First-principles data

InLi [No. 221], with the lattice vectors of LiAg / PBEsol / electron-phonon coupling constant λ 0.295 / electrons' mean free path at 300 K 21.45 nm
Ni₂YB₂C [No. 139] / r2SCAN / density of states within about 0.2 eV of the Fermi level 0.486 states/eV per atom / Drude plasma energy (mean over directions) 4.723 eV / Drude plasma energy (in the basal plane) 4.891 eV / Drude plasma energy (along c) 4.365 eV / resistivity times mean free path, ρλ (mean over directions) 9.595 10⁻¹⁶ Ω m² / resistivity times mean free path, ρλ (in the basal plane) 8.887 10⁻¹⁶ Ω m² [measured: plasma energy 4.25 eV (reflectance and EELS), plasma energy 4.25 eV (by reflectance and electron energy loss)]
BN [No. 187], biaxial ε∥ = -4.5%, (0001) plane / GW (G0W0 from PBE) / theoretical smallest direct gap 6.614 eV [measured: BN (hexagonal (layered), P63/mmc): smallest direct gap 6.42 eV (film, 300 K, photocurrent excitation spectroscopy)]
PtRu₂ [No. 164] / CHGNet 0.3.0 (machine-learned potential) / bulk modulus 260 GPa
ordered W₀.₅Mo₀.₅Si₂ [No. 123] / rSCAN / density of states within about 0.2 eV of the Fermi level 0.072 states/eV per atom
hcp Re / PET-OMAD-S (machine-learned potential) / bulk modulus 331 GPa [measured: bulk modulus 370 GPa]
Ca₂PBr [No. 166] / HSE06@PBE / theoretical band gap 2.39 eV
beta-cristobalite SiO2 [I-42d] / AM05 / volume 15.7 Å³/atom [measured: SiO2 (P3221): volume 12.57 Å³/atom (diffraction)]